First-principles data

IrPt3Si4 (Cm), under uniaxial strain of -1% in the [001] direction by vdW-DF2 => calculated band gap E_g 0.00 eV
CdZnIn4O8 (F-43m), at 20 GPa by PBEsol (remark: doubtful) => hole conductivity effective mass (directional harmonic mean) 1.606 m0
Y2MnFeO6 (P4/mmm) by CHGNet 0.3.0 (machine-learned potential) => lowest Γ-point phonon frequency excluding acoustic modes (imaginary reported as negative) -241.3 1/cm
VCoPb2O6 (Pmm2) by RPBE => calculated band gap E_g 0.00 eV
TaSi3C4 (P3m1) by PET-MAD-S 1.6 (machine-learned potential) => cell volume per atom 11.3 Å3/atom
SnZrSr2O6 (Amm2), under 2 GPa by CHGNet 0.3.0 (machine-learned potential) => cell volume per atom 14.2 Å3/atom
SnHfO4 (P-421m), -3% uniaxial strain along [110] by r2SCAN => hole conductivity effective mass (directional harmonic mean) 1.707 m0, strain-induced change in total energy 14.33 meV atom⁻¹, axial stress under uniaxial loading (tensile positive) -12.29 GPa
GaAlN2 (Cm), -2% biaxial strain in the (100) plane by PBEsol => d_max from N to its first coordination shell 1.948 Å, strain perpendicular to the (100) plane 1.528 %
CuPt-ordered In0.5Ga0.5As by PBE0 (remark: doubtful: the run may have ended in a false, metastable or unconverged electronic or spin state) => calculated E_g (direct) 1.113 eV [experimental value: In0.5Ga0.5As (alloy, F-43m): band gap = 0.75 eV]
ordered W0.75Mo0.25Se2 (P-6m2) by TASK => calculated E_g (direct) 1.435 eV
w-AlN, in the GaN lattice by r2SCAN => calculated band gap E_g 3.97 eV [experimental value: unstrained AlN (wurtzite, P63mc): band gap = 6.1 eV (0 K)]
ordered Ta0.75Nb0.25As0.75P0.25 (C2), (001) biaxial strain, ε = +0.8% by PET-MAD-S 1.6+D3(BJ) (machine-learned potential) => cell volume per atom 16.9 Å3/atom
HfTi2CN2 (P3m1) by WC => calculated band gap E_g 0.00 eV
SnFeCu2S4 (Fmm2) by PBEsol => d_max from Fe to its first coordination shell 2.245 Å
CuAgSe (Cmcm), [001], [100] shear strain component = +1.8% by r2SCAN (remark: without LO-TO splitting) => highest-frequency Γ mode without LO–TO splitting 219 1/cm
V3MnAg2O8 (R3m) by PBE (remark: not the ground state; doubtful) => hole conductivity effective mass (directional harmonic mean) 4.346 m0
SnIn2Cu3Au3 (P3m1) by PBE => formation energy from the elements 0.00 eV per atom
ordered MoGe0.5Si1.5 (Aem2) by r2SCAN => density of states within about 0.4 eV of the Fermi energy 0.104 states/eV per atom
HfWSSe3 (P3m1) by PBE+D3(BJ) => density of states within about 0.2 eV of the Fermi energy 0.162 states/eV per atom
TaV2Fe9 (P4/mmm) by PBE => net magnetization 1.21 μB/atom
NiPtSi2 (Pmc21), biaxially strained by +2.4% in the (010) plane, cell otherwise fixed by CHGNet 0.3.0 (machine-learned potential) => strain-induced change in total energy 12.38 meV atom⁻¹, average in-plane stress (tensile positive) 5.994 GPa
cubic BaSi2 (P4132) by r2SCAN => lowest Γ-point phonon frequency excluding acoustic modes (imaginary reported as negative) 58.71 1/cm
β-Si3N4 (P63/m), -0.75% uniaxial strain along [0001] by PBEsol => average lateral strain 0.141 %
NiW2 (Fm-3m) by PBEsol => density of states within about 0.2 eV of the Fermi energy 1.210 states/eV per atom, average v_F 3.925 10⁵ m/s
Mn2SiO4 (Fd-3m) by PBEsol (remark: not the ground state) => largest single-site spin moment (m_max) 4.368 Bohr magnetons [experimental value: Mn2SiO4 (tephroite, Pnma): ordered moment = 2.56 μB (single crystal, for Mn, 20 K, M1 site, antiferromagnetic component, in applied magnetic field, polarized neutron diffraction)]
AlAuEr (F-43m) by MACE-MPA-0 (machine-learned potential) => lowest Γ-point phonon frequency excluding acoustic modes (imaginary reported as negative) 112.6 1/cm
ZrGeO4 (P-4m2) by LDA => calculated E_g (direct) 1.202 eV
Ge3Sb2Se3Te3 (C2/m) by MACE-MPA-0 (machine-learned potential) => lowest Γ-point phonon frequency excluding acoustic modes (imaginary reported as negative) -86.34 1/cm
Mo2Te3S, sheet by PBE+SOC (remark: doubtful) => conduction band minimum below the vacuum level 4.09 eV
Ta4Ru2C3N3 (P-62m), +3% biaxial strain in the (10-10) plane by PET-OMAD-S (machine-learned potential) => strain-induced change in total energy 33.24 meV atom⁻¹, average in-plane stress (tensile positive) 16.21 GPa
YI3 (P-31m) by rev-vdW-DF2 => cell volume per atom 42.3 Å3/atom [experimental value: YI3 (R-3): volume = 42.23 Å³/atom (293 K, diffraction)]
ordered W0.6Mo0.4Si2 (C2/m) by PBEsol => formation energy from the elements -0.51 eV per atom